Task: estimate the rSCAN result for CoTi3Hf3Sb2 [P-62m].
Answer: D(E) averaged from about 0.2 eV below to about 0.2 eV above EF 0.684 states/eV per atom

Q: What does MACE-MPA-0 (machine-learned potential) give for ReUB3 [P63/mmc] (+2.4% uniaxial strain along [11-20])?
A: The V/N is 11.6 Å^3/atom.
Experimentally, unstrained ReUB3 (P63/mmc) has a volume of 11.40 Å³/atom (diffraction).

Task: estimate the DFT-PBEsol result for FePd7 [Fm-3m] (+2.25% biaxial strain in the (110) plane, other dimensions held).
Answer: D(E) averaged from about 0.2 eV below to about 0.2 eV above EF 1.366 states/eV per atom, spin polarisation near the Fermi level -35.16 %, largest atomic spin magnetic moment 3.341 μB, magnetocrystalline anisotropy energy (positive for an easy axis) 0.006 meV/atom, magnetocrystalline anisotropy energy per unit volume (positive values favor an easy axis) 0.062 MJ/m³ and atomic orbital magnetic moment (most magnetic element) 0.083 μB

Task: estimate the r2SCAN-L result for SnAg4Sc [F-43m].
Answer: formation energy -0.03 eV atom⁻¹

Q: What does DFT-r2SCAN give for AlB2-type ScB2?
A: The D(E) averaged from about 0.2 eV below to about 0.2 eV above EF is 0.281 states/eV per atom and the avg. Fermi velocity vF is 6.315 10⁵ m/s.

Task: estimate the DFT-PBEsol result for Zn4Cd2Se3Te3 [P3m1].
Answer: unit-cell parameter a 4.237 angstrom, cell length c 20.89 angstrom, ρ 5.655 g/cm³ and average nearest-neighbor distance 2.553 angstrom

Q: What does DFT (LDA) give for HgPbSSe [Cm] (remark: doubtful: it includes the strain energy of another functional's geometry)?
A: The formation energy is -0.43 eV atom⁻¹.

Task: estimate the r2SCAN+D3(BJ) result for SnH3Br [Cmc21].
Answer: V/N 19.3 Å^3/atom

Q: What does DFT-r2SCAN give for Ag2SbAsSe4 [Imma]?
A: The D(E) averaged from about 0.4 eV below to about 0.4 eV above EF is 0.142 states/eV per atom.

Q: What does DFT-r2SCAN give for In5CuNi2 [Imm2] (at 12 GPa)?
A: The D(E) averaged from about 0.2 eV below to about 0.2 eV above EF is 0.361 states/eV per atom.

Q: What does DFT-PBE give for Y4Fe3Bi8 [P-4m2]?
A: The total magnetic moment per atom is 0.14 μB/atom.

Task: estimate the DFT (LDA) result for CS2 [P42/mnm] (+0.75% biaxial strain in the (001) plane).
Answer: V/N 22.9 Å^3/atom